VCo2Si3 in R3m; DFT (LDA); theoretical band-gap energy 0.00 eV
Li2BrI in Cm, (010) surface, 4.3 Å film; HISS; theoretical band-gap energy 6.21 eV
TlHgCl3 in Pnma, (010) surface, 8.6 Å film; DFT-HSE06; theoretical band-gap energy 3.94 eV; vs measured: bulk TlHgCl3 (Pnma): band gap 2.74 eV (single crystal, 292 K, optical absorption edge)
Ta5MoPt10 in Immm; DFT-HSE06; theoretical band-gap energy 0.00 eV
PbCdSn2Se2S2 in C2/m; DFT-r2SCAN; theoretical band-gap energy 0.76 eV
KSbF6 in Fm-3m, (001) face, 13.6 Å thick film; DFT (LDA); theoretical band-gap energy 5.19 eV
PdNi3 in C2/m, (010) face, 5.2 Å thick film; DFT-HSE06; theoretical band-gap energy 0.00 eV
PrCo2Si2 in I4/mmm; DFT-HSE06; theoretical band-gap energy 0.00 eV
SrRhSn in P4/nmm, (100) surface, 11.2 Å film; DFT-HSE06; theoretical band-gap energy 0.00 eV
Ir4Co5 in I4/mmm, (100) face, 7.7 Å thick film; DFT-HSE06; theoretical band-gap energy 0.00 eV
Pb2CdSn2S5 in R-3m, (11-20) surface, 8.1 Å film; HSE03; theoretical band-gap energy 1.64 eV
Sr2OsH6 in Fm-3m, (110) surface, 8.0 Å film; AM05; theoretical band-gap energy 2.04 eV
CaZn2GaAl in I-4m2, (100) face, 4.1 Å thick film; DFT-HSE06; theoretical band-gap energy 0.00 eV
Hf3PtS8 in P2/m, 2D sheet, 2-layer stack; HSE12; theoretical band-gap energy 2.22 eV
SiTe in C2, 2D sheet, 1-layer; HSE06+D3; theoretical band-gap energy 1.10 eV; vs measured: bulk SiTe (amorphous): optical gap 1.24 eV (mobility edge to mobility edge transition, pump-probe reflectivity)
InAs in P42/mnm, (001) surface, 10.8 Å film; DFT (LDA) (remark: doubtful: the gap is so narrow that the bands may be crossed or inverted); theoretical band-gap energy 0.09 eV; vs measured: bulk InAs (sphalerite, F-43m): band gap 0.36 eV (at Γ)
InCu3Au4Sn4 in C2/m, (100) surface, 6.6 Å film; DFT-HSE06; theoretical band-gap energy 0.00 eV
TaRu2 in I41/amd, (001) face, 18.0 Å thick film; DFT-HSE06; theoretical band-gap energy 0.00 eV
SrCo2N2 in I4/mcm, (100) face, 12.0 Å thick film; DFT-PBEsol; theoretical band-gap energy 0.00 eV
fluorite CaF2, (311) face, 6.5 Å thick film; HISS; theoretical band-gap energy 9.11 eV; vs measured: bulk CaF2 (Fm-3m): optical gap 11.2 eV (VUV reflectance)
Ru3Ir2NiAl2, (110)-cut slab, thickness ≈ 8 Å, indices referred to the ordered cell, Ti substituted for the outermost Al; DFT-HSE06; theoretical band-gap energy 0.00 eV
Sn4OF6 in P212121, (001) face, 8.0 Å thick film; DFT-PBEsol; theoretical band-gap energy 3.65 eV
Ta4NbC4 in I4/m, (001) face, 8.9 Å thick film; DFT-r2SCAN; theoretical band-gap energy 0.00 eV
CsKPdH2 in I4mm, (110) surface, 12.0 Å film; DFT-HSE06; theoretical band-gap energy 1.91 eV
Pt7AlGe2 in I4/mmm, (100) surface, 4.0 Å film; DFT-r2SCAN; theoretical band-gap energy 0.00 eV
Al2S3 in C2/m, (100) face, 22.3 Å thick film; GW (G0W0 from r2SCAN); theoretical band-gap energy 3.31 eV; vs measured: bulk Al2S3 (α, P61): band gap 4.1 eV (300 K)
Mg2Ni10As3P in C2; DFT-HSE06; theoretical band-gap energy 0.00 eV
Au3O4 in P21/c, (001) face, 8.1 Å thick film; HSEsol; theoretical band-gap energy 0.00 eV
Sr4Au2N in I4/mmm; BEEF-vdW; theoretical band-gap energy 0.00 eV
IrSiTe in P21/c, (001) face, 5.8 Å thick film; DFT-r2SCAN; theoretical band-gap energy 0.00 eV
Mn4RhCo3 in I4/mmm; r2SCAN+rVV10; theoretical band-gap energy 0.00 eV
Ru4Ir4Ni in I4/mmm, (001) face, 5.6 Å thick film; DFT-PBEsol; theoretical band-gap energy 0.00 eV